Simulation summary

According to r2SCAN+D3(BJ), MoS3 in P4/ncc has a volume of 24 Å³ per atom.
At the GGA-PBEsol level, CaZn2SeO6 in R3 shows a volume of 11 Å³ per atom.
According to HSE06 hybrid DFT, HfVGa in Imma has a volume of 16 Å³ per atom.
At the r2SCAN meta-GGA level, FePtCoNi5 in P4/mmm shows a volume of 11 Å³ per atom.
At the r2SCAN+SOC level, CsSnFBr2 in P2_1/m shows a volume of 32 Å³ per atom.
According to DFT-LDA, Pb4HgSTe4 in R3m has a volume of 29 Å³ per atom.
According to GGA-PBEsol, Co3Zn in P4/mmm has a volume of 11 Å³ per atom.
According to r2SCAN+rVV10, Pd5AgSe in P4/mmm has a volume of 16 Å³ per atom.
According to r2SCAN meta-GGA, HgHfCl6 in R-3 has a volume of 26 Å³ per atom.
According to GGA-PBEsol, NbMoPd in P4/nmm (-1% biaxial strain in the (001) plane) has a volume of 16 Å³ per atom.
At the GGA-PBEsol level, TiNiB in Cmcm shows a volume of 10 Å³ per atom.
According to GGA-PBEsol, Fe2InPb in Imm2 has a volume of 18 Å³ per atom.
According to r2SCAN+SOC, ScPdIn2 in P4/mmm has a volume of 20 Å³ per atom.
According to PBEsol+U+D3(BJ)-ATM, LuScCu2O2Te2 in P4mm has a volume of 16 Å³ per atom.
According to DFT-LDA, Cd2HfO4 in C2/m has a volume of 13 Å³ per atom.
At the r2SCAN meta-GGA level, Rh2Cu3 in R-3m shows a volume of 13 Å³ per atom.
According to GGA-PBEsol, ordered InP0.8As0.2 in I-4m2 has a volume of 26 Å³ per atom.
At the OFR2 level, δ-Ni2Al3 in P-3m1 shows a volume of 13 Å³ per atom.
At the HSE06 hybrid DFT level, Hg4O2TeS in Cm shows a volume of 23 Å³ per atom.
According to HSE06 hybrid DFT, Ti2Pt2PbSi in P-4m2 has a volume of 18 Å³ per atom.
According to HSE06 hybrid DFT, KCd4Sb3 in P4/mmm has a volume of 31 Å³ per atom.
According to PET-MAD-S 1.6+D3(BJ) (machine-learned potential), InAlCl6 in C2 (+0.5% biaxial strain in the (001) plane) has a volume of 24 Å³ per atom.
At the r2SCAN+SOC level, Ta4Nb4NiPd3 in I4mm shows a volume of 17 Å³ per atom.
According to rMS-RPBEl, wurtzite aluminum nitride in P6_3mc (-1.6% biaxial strain in the (11-20) plane) has a volume of 10 Å³ per atom. In the lab, unstrained AlN (P63mc) shows a volume of 10.43 Å³/atom (diffraction).
According to PET-MAD-S 1.6 (machine-learned potential), AlBP2 in P-4m2 has a volume of 16 Å³ per atom.
At the GGA-PBEsol level, CoBiTe in Pmn21 shows a volume of 22 Å³ per atom.
According to HISS, β-silver cadmium iodide in I-42m (-2.4% biaxial strain in the (100) plane) has a volume of 39 Å³ per atom.
At the PET-OMat-S (machine-learned potential) level, CaPtMnSi2 in I-4m2 shows a volume of 17 Å³ per atom.
According to r2SCAN meta-GGA, ordered Mg0.25Zn0.75S0.75Se0.25 in Amm2 has a volume of 21 Å³ per atom.
According to PET-OMat-S (machine-learned potential), LuBrI2 in P2_1/m (remark: doubtful: it relaxed to a cell whose proportions differ from the given one's by over 8%) has a volume of 46 Å³ per atom.
At the r2SCAN meta-GGA level, HgScAu2Si2 in P-6m2 (+1.5% biaxial strain in the (0001) plane) shows a volume of 19 Å³ per atom.
According to MACE-MPA-0 (machine-learned potential), HfNb3Si2C6 in P3m1 has a volume of 13 Å³ per atom.